IGZO (11-20) surface in R3m, 5.0 Å film
functional: PBE0+D4
remark: doubtful: the cell's symmetry or starting geometry may have kept it from a lower structure
computed band gap: 3.3 eV
measured: bulk InGaZnO4 (R-3m): band gap 3.27 eV (powder, optical gap)